Simulation summary

Q: What does DFT-PBE give for trigonal BiSbTe (11-20) (P3m1) (6.6 Å film)?
A: The ionization potential is 4.19 eV.

Q: What does DFT-PBEsol give for a sheet of BiSbTe3?
A: The ionization potential is 5.27 eV.

Task: estimate the r²SCAN+D3(BJ)-ATM result for trigonal SnPt₃S₂Se₆ (P3m1).
Answer: density of states within about 0.4 eV of the Fermi level 0.117 states/eV per atom

Task: estimate the DFT-r2SCAN result for the neutral point defect Li_Mg in orthorhombic Li₂Mg (Cmcm) (36-atom cell).
Answer: mean outward shift of the defect site's first shell of neighbours 0.004 Å and largest shift of a host atom 0.066 Å

Q: What does DFT (LDA) give for a 2D form of gamma-GaSe (R3m) (3 layers) (remark: doubtful)?
A: The ionization potential is 5.48 eV.
Experiment gives GaSe (P-6m2) an ionisation energy of 5.4 eV (ultraviolet photoemission in ultrahigh vacuum).

Q: What does PBE+D3(BJ) give for a 2D form of monoclinic Pt₄Tl₂Bi₃I₃ (Cm) (1 layer)?
A: The cleavage energy is 0.56 J/m².

Q: What does DFT-PBEsol give for the point defect Ge_P in rhombohedral In₂Al₂PSb₃ (R3m) (1 in 4)?
A: The density of states within about 0.4 eV of the Fermi level is 0.148 states/eV per atom.

Task: estimate the PBE+D3(BJ) result for NaTl (Fd-3m).
Answer: density of states within about 0.4 eV of the Fermi level 0.349 states/eV per atom

Task: estimate the DFT-r2SCAN result for the neutral point defect V_Ga in hexagonal YGa₂ (P6/mmm) (24-atom cell).
Answer: mean outward shift of the defect site's first shell of neighbours -0.210 Å and largest shift of a host atom 0.210 Å

Q: What does DFT (LDA) give for a 2D form of 2H-WSSe (1 layer)?
A: The cleavage energy is 0.23 J/m².

Q: What does DFT-PBE give for trigonal CaV₂As₂ (11-20) (P-3m1) (3.9 Å film)?
A: The ionization potential is 4.10 eV.

Q: What does DFT-PBEsol give for orthorhombic InGaPSb (Pmm2)?
A: The volume is 26.9 Å³ per atom.

Q: What does PBE+D3(BJ) give for Nb3WS4Te4 (R3m)?
A: The density is 7.043 g/cm³, the mean distance to the nearest neighbour is 2.538 Å, the lattice constant a is 6.871 Å, the lattice constant c is 19.05 Å, the mean distance from W to its 6 nearest neighbours is 2.581 Å and the mean distance from Nb to its 6 nearest neighbours is 2.628 Å.

Q: What does r²SCAN+rVV10 give for orthorhombic NbMoTi₂Si₄ (Pmm2)?
A: The density of states within about 0.4 eV of the Fermi level is 0.464 states/eV per atom.

Q: What does DFT-PBE give for GaAl5AsP5 (Pmm2)?
A: The mean distance from P to its 4 nearest neighbours is 2.389 Å.

Q: What does DFT-PBEsol give for tetragonal Hf₅C₂N₃ (110) (I4/mmm) (9.1 Å film)?
A: The work function is 2.74 eV.

Q: What does SevenNet-l3i5 (machine-learned potential) give for cubic Sn₅Si₃ (P-43m)?
A: The bulk modulus is 47 GPa.

Q: What does PET-OMat-S+D3(BJ) (machine-learned potential) give for rhombohedral Cd₃HgSSe₃ (R3m)?
A: The bulk modulus is 51 GPa.

Task: estimate the DFT-PBEsol result for the (001) surface of ZnSiO3 (C2/m) (22.1 Å film).
Answer: mean distance to the nearest neighbour 1.767 Å, distance between the film's outermost nuclei 20.77 Å and shortest distance between two atoms 1.654 Å

Q: What does PET-OMat-S (machine-learned potential) give for orthorhombic IrCu₃Al₅ (010) (Imm2) (13.0 Å film)?
A: The surface energy is 1.12 J/m².

Q: What does DFT-HSE06 give for tetragonal Sr₂ZrTiO₆ (P4/m)?
A: The calculated band gap is 3.91 eV.

Task: estimate the PET-MAD-S 1.6 (machine-learned potential) result for SrCaH4 (Pmc21) (remark: without LO-TO splitting).
Answer: highest zone-center phonon frequency 1141 cm⁻¹

Q: What does DFT-PBEsol give for the neutral point defect V_Th in hexagonal ThCu₂H₂ (P6/mmm) (30-atom cell, from the pure elements)?
A: The formation energy is 4.60 eV.

Q: What does DFT (LDA) give for the (110) surface of LaMgSi (I41md) (6.1 Å film)?
A: The density of states within about 0.2 eV of the Fermi level is 0.865 states/eV per atom.

Q: What does DFT-HSE06 give for a sheet of Ge2SiH?
A: The calculated band gap is 1.65 eV.

Q: What does r²SCAN+rVV10 give for trigonal Al₂NP (P3m1)?
A: The formation energy is -0.83 eV per atom.

Task: estimate the DFT (LDA) result for hexagonal TiAl (11-20) (P-6m2) (10.1 Å film) (remark: doubtful: it includes the strain energy of another functional's geometry).
Answer: surface energy 1.70 J/m²

Q: What does DFT (LDA) give for the (11-20) surface of Al2O3 (R-3) (9.7 Å film)?
A: The ionization potential is 7.74 eV.

Task: estimate the r²SCAN+D3(BJ) result for a sheet of Sn2S3Se (Pmn21) (2 layers) (remark: doubtful).
Answer: ionization potential 6.45 eV

Q: What does DFT-PBEsol give for the point defect P_Te (site 4 of 5) in rhombohedral Mg₂Zn₃Te₅ (R3m) (1 in 20)?
A: The lattice constant a is 4.339 Å, the lattice constant c is 54.17 Å, the mean distance from the doped site to its 4 nearest neighbours is 2.456 Å and the change in volume per atom is -1.797 %.

Task: estimate the DFT-PBE result for wurtzite InP (P63mc).
Answer: calculated widest gap near the Fermi level 0.503 eV and calculated gap between filled and empty levels 0.503 eV
Experiment gives InP (P63mc) a band gap of 1.42 eV (nanostructure, 300 K, photoluminescence).

Q: What does PBE+D3(BJ) give for a sheet of HfSnS2Se2 (P2/m) (1 layer)?
A: The cleavage energy is 0.36 J/m².